We ran r²SCAN on B$_{2}$O$_{3}$ in Pbcn and found that its cell volume per atom is 7.5 A^3/atom. Experiment gives B2O3 (P3121) a volume of 9.05 Å³/atom (diffraction).
When MoTe2 in P-3m1 is calculated with vdW-DF3-opt2, the cell volume per atom is 25.1 A^3/atom. Measurements on MoTe2 (P63/mmc) find a volume of 24.96 Å³/atom (diffraction).
When Pb$_{8}$LiCs$_{7}$ in C2/c is calculated with r²SCAN+rVV10, the cell volume per atom is 45.1 A^3/atom.
When OsFeSi$_{4}$ in Cmce is calculated with r²SCAN, the cell volume per atom is 13.2 A^3/atom.
When BeZn8As6 in Cmm2 is calculated with r²SCAN, the cell volume per atom is 18.7 A^3/atom.
When HgAg$_{2}$SiTeS$_{3}$ in Cm is calculated with r²SCAN+rVV10, the cell volume per atom is 23.7 A^3/atom.
We ran HSE06 on Ta$_{3}$BiSe$_{6}$ in P6$_{3}$/mcm and found that its cell volume per atom is 23.3 A^3/atom.
We ran r²SCAN on Al$_{15}$La$_{16}$SbO$_{48}$ in R3 and found that its cell volume per atom is 11.2 A^3/atom.
When AlSi$_{3}$C$_{3}$N in P3m1 is calculated with HSE06, the cell volume per atom is 10.3 A^3/atom.
We ran r²SCAN on Zr$_{2}$La$_{2}$O$_{5}$S$_{2}$ in I4/mmm and found that its cell volume per atom is 18.0 A^3/atom.
We ran PBEsol on V$_{2}$CP MAX phase in P6$_{3}$/mmc and found that its cell volume per atom is 10.8 A^3/atom.
We ran r²SCAN on ZrN in P6$_{3}$/mmc and found that its cell volume per atom is 12.1 A^3/atom. When ZrN (Fm-3m) is measured, the volume is 11.99 Å³/atom (diffraction).
When Sc$_{3}$NiMgN$_{4}$ in Cmcm is calculated with r²SCAN, the cell volume per atom is 11.5 A^3/atom.
We ran r²SCAN on Al$_{2}$La$_{3}$I$_{4}$ in P3m1 and found that its cell volume per atom is 37.7 A^3/atom.
We ran r²SCAN on MoTiSb$_{3}$ in P-4c2 and found that its cell volume per atom is 21.1 A^3/atom.
When In$_{2}$Sr$_{2}$Ba$_{3}$Se$_{6}$ in R-3m is calculated with r²SCAN, the cell volume per atom is 33.0 A^3/atom.
We ran r²SCAN on CdNi$_{4}$Dy in F-43m and found that its cell volume per atom is 14.0 A^3/atom.
We ran r²SCAN+rVV10 on Rb2In2TeS3 in C2/c and found that its cell volume per atom is 32.2 A^3/atom.
We ran r²SCAN on BeMgGeSiN$_{4}$ in Pc and found that its cell volume per atom is 9.9 A^3/atom.
We ran r²SCAN+rVV10 on Ga3N2O2F11 in C2/m and found that its cell volume per atom is 12.5 A^3/atom.
When ScGeSe$_{3}$ in R-3 is calculated with r²SCAN, the cell volume per atom is 26.0 A^3/atom.
When CdMg$_{3}$Te$_{4}$ in P-43m is calculated with r²SCAN+rVV10, the cell volume per atom is 33.7 A^3/atom.
We ran r²SCAN on Tc$_{2}$TaTi in Fm-3m and found that its cell volume per atom is 15.4 A^3/atom.
We ran r²SCAN on W$_{4}$Gd$_{4}$SiO$_{20}$ in I4$_{1}$/a and found that its cell volume per atom is 13.0 A^3/atom.
We ran r²SCAN+rVV10 on Sn$_{2}$PdTl$_{2}$Rb$_{2}$Te$_{9}$ in Fmmm and found that its cell volume per atom is 33.9 A^3/atom.
We ran HSE06 on In$_{2}$Lu$_{4}$O$_{9}$ in C2/c and found that its cell volume per atom is 13.8 A^3/atom.
When Re$_{2}$Mo$_{4}$TaHf$_{5}$ in Amm2 is calculated with r²SCAN, the cell volume per atom is 18.4 A^3/atom.
We ran r²SCAN+U on MnMgB$_{2}$O$_{5}$ in P-1 and found that its cell volume per atom is 9.9 A^3/atom.
When TiW8Bi in P4/nmm is calculated with r²SCAN, the cell volume per atom is 17.4 A^3/atom.
We ran r²SCAN on NbTaGeSi$_{3}$ in P4mm and found that its cell volume per atom is 15.0 A^3/atom.
We ran r²SCAN on Hf$_{3}$HgNd$_{3}$SbO$_{14}$ in P3$_{1}$21 and found that its cell volume per atom is 13.6 A^3/atom.
When InAuNb$_{6}$ in F4$_{1}$32 is calculated with r²SCAN, the cell volume per atom is 18.2 A^3/atom.